First-principles data

| Crystal | Symmetry | Case | expt. | Method | Remark | Result |
|---|---|---|---|---|---|---|
| yttrium carbide Y5C | R-3m, No. 166 | neutral yttrium vacancy (site 3 of 3), 24-atom cell | - | r2SCAN | - | density of states N(E) averaged over approximately E_F ± 0.4 eV 1.215 states/eV per atom |
| Mn-Fe-Al compound MnFe2Al3 | - | (101)-oriented slab, about 8 Å thick ({310} on the underlying cubic axes), with Cd for the outermost Al | - | r2SCAN | doubtful: the cell isn't fully relaxed | density of states N(E) averaged over approximately E_F ± 0.2 eV 0.701 states/eV per atom; electron spin polarization in an energy window around E_F -46.25 %; highest spin moment of any atom 3.661 Bohr magnetons |
| HfTiAsP | P-6m2, No. 187 | - | - | PET-OMat-S (machine-learned potential) | - | shear modulus (VRH average) 85.07 GPa; Young's modulus E in the Hill approximation 209.8 GPa; C11 211.0 GPa; C12 75.10 GPa; C13 94.18 GPa; C33 234.9 GPa |
| In3AlAsSb3 | P3m1, No. 156 | neutral indium-on-antimony antisite defect (site 3 of 3), 32-atom cell | - | TM | - | density of states N(E) averaged over approximately E_F ± 0.4 eV 0.160 states/eV per atom |
| Cu3AsS4 | P-43m, No. 215 | lithium at the copper position, 1 in 12 | - | HSE06 | doubtful: it includes the strain energy of another functional's geometry | substitution energy -1.7 eV |
| Ca-Au-Sn compound Ca2Au3Sn2 | C2/m, No. 12 | neutral calcium-on-gold antisite defect (3-fold site), 42-atom cell | - | r²SCAN+SOC | - | density of states N(E) averaged over approximately E_F ± 0.4 eV 0.316 states/eV per atom |
| RhSbSe4 | C2/m, No. 12 | 2D form, 2 layers | - | rVV10 | - | EA 5.1 eV |
| Ti9ZnIn2 | P4/mmm | neutral O interstitial, 24-atom cell | - | HSE06 | - | density of states N(E) averaged over approximately E_F ± 0.4 eV 0.688 states/eV per atom |
| Mg-La-In compound MgLa12In3 | P4/mmm, No. 123 | hafnium at the lanthanum position (site 2 of 5), 8.33% Hf | - | r²SCAN+SOC | - | density of states N(E) averaged over approximately E_F ± 0.4 eV 1.223 states/eV per atom |
| Y-Ru-Pt-Ga compound Y2RuPt3Ga4 | P-4m2, No. 115 | neutral ruthenium vacancy, 40-atom cell | - | r2SCAN | - | avg. 1NN radial relaxation around the defect (+ outward, − inward) -0.254 Å; largest host-atom relaxation distance 0.274 Å |
| Sn2Ge7Si3 | Cm, No. 8 | bismuth at the tin position (next to 3 Ge and 1 Si), 1 in 6 | - | r²SCAN+SOC | doubtful: it includes the strain energy of another functional's geometry | substitution energy 1.1 eV |
| H4MnAs3NS6 | R3 | P substituting for N, 1 in 4 | undoped H4MnAs3NS6 (R3): band gap = 2.08 eV (optical absorption edge) | optPBE-vdW | - | calculated maximum bandgap in the neighbourhood of the Fermi energy 1.244 eV; calculated energy gap between occupied and unoccupied states 1.244 eV |